First-principles data

Crystal	Symmetry	System	Method	Remark	Result	experimental value
trigonal KMgNiO₆I	P312, No. 149	-	DFT (r2SCAN)	-	mean atomic volume 15.0 Å³/atom	-
rhombohedral ordered In₀.₅Al₀.₅As₀.₅Sb₀.₅	R3m, No. 160	in the unit cell of GaAlAsSb	DFT-PBEsol	-	density of states within about 0.2 eV of the Fermi energy 0.051 states/eV per atom	-
HfZr2TiO8	Pm	-1.5% biaxial strain in the (001) plane	DFT-PBEsol	-	cell parameter a 6.255 Å; length of lattice vector b 3.884 Å; c-axis length 9.688 Å; theoretical density 3.788 g/cc; mean distance to the closest neighbouring atom 1.925 Å; minimum distance from Ti to its nearest neighbors 1.801 Å	-
B2 cobalt monoaluminide	Pm3̄m, No. 221	+2.25% [001] uniaxial strain	WC	-	density of states within about 0.2 eV of the Fermi energy 0.425 states/eV per atom	-
MgZnO2	R-3m	-1% biaxial strain in the (0001) plane	DFT-PBE	-	mean atomic volume 9.8 Å³/atom	-
hexagonal MoSSe	P6₃mc, No. 186	-	DFT (LDA)	-	mean atomic volume 18.1 Å³/atom	-
Fe2PbSb3O8	Ama2	-	DFT (r2SCAN)	-	net magnetization 0.03 μB/atom	-
AuAlH4	Cmmm	-	MACE-MPA-0 (machine-learned potential)	doubtful: it includes the strain energy of another functional's geometry	ΔH_f 0.17 eV/atom	-
hexagonal manganese diboride (MnB₂)	P6/mmm, No. 191	(112̄0) in-plane biaxial strain of -3.6%	AM05	not the ground state	density of states within about 0.2 eV of the Fermi energy 0.331 states/eV per atom; Fermi-surface average of v_F 4.826 10⁵ m/s; spin polarization near E_F -4.84 %; highest spin magnetic moment among all atomic sites 1.562 μ_B	unstrained MnB2 (P6/mmm): ordered moment 2.6 μB (powder, for Mn, neutron diffraction)
rhombohedral ordered Ba₀.₅Sr₀.₅F₂	R3̄m, No. 166	-	PW91	-	m_e* 0.50 m_e	-
tetragonal LaNi₂Ge₂	I4/mmm, No. 139	-	DFT (r2SCAN)	without LO-TO splitting	highest phonon wavenumber at q = 0 (without LO–TO splitting) 235 1/cm	-
hexagonal ordered Ge₁.₅Si₁.₅N₄	P6̄, No. 174	under biaxial strain of -3% in the (0001) plane, other dimensions fixed	DFT-PBE	-	computed direct gap E_g,dir 3.499 eV	-
Nb2O5	Pmmn	-	CHGNet 0.3.0 (machine-learned potential)	-	mean atomic volume 14.6 Å³/atom	Nb2O5 (C2/c): volume 11.91 Å³/atom (diffraction)
rock-salt vanadium(II) oxide	-	-	DFT (LDA)	-	mean atomic volume 8.5 Å³/atom	volume 8.74 Å³/atom (diffraction)
monoclinic Bi₄PO₄Cl	C2/m, No. 12	-	AM05	doubtful: it includes the strain energy of another functional's geometry	ΔH_f -0.90 eV/atom	-
cubic trivanadium silicide	-	-	DFT-PBEsol	-	minimum optical phonon frequency ω_min at the Γ point (imaginary modes negative) 95.71 1/cm	-
rhombohedral VCr₂AlO₆	R3, No. 146	-	hybrid DFT (HSE06)	not the ground state	net magnetization 0.80 μB/atom	-
monoclinic HfSi₂GeO₈	P2/m, No. 10	-	MACE-MPA-0+D3(BJ) (machine-learned potential)	-	ΔH_f -2.78 eV/atom	-
SnGe2Si3N8	Pm	at 10 GPa	DFT (LDA)	-	harmonic mean of the directional hole effective masses 1.816 m_e	-
AgCd	P4/mmm	-	DFT (LDA)	-	θ_D from elastic constants 192.2 K	-
orthorhombic Ge₅Si	Imm2, No. 44	-1% [100] uniaxial strain	DFT-PBEsol	-	largest Si–ligand distance in the first coordination shell 2.410 Å; average strain perpendicular to the loading direction 0.204 %	-
trigonal Ga₂AlN₃	P3m1, No. 156	uniaxial ε_[0001] = +2.4%, ε_⊥ = 0	revPBE	-	computed electronic band gap 1.73 eV	Ga2AlN3 (alloy, P63mc): band gap 4.09 eV (film, photoluminescence peak)
tetragonal AgCuCoF₆	P4₂nm, No. 102	-	PBE+U	-	ΔH_f -1.85 eV/atom	-
trigonal GeSi₂	P3̄m1, No. 164	-	PET-MAD-S 1.6 (machine-learned potential)	without LO-TO splitting	highest phonon wavenumber at q = 0 (without LO–TO splitting) 490 1/cm	-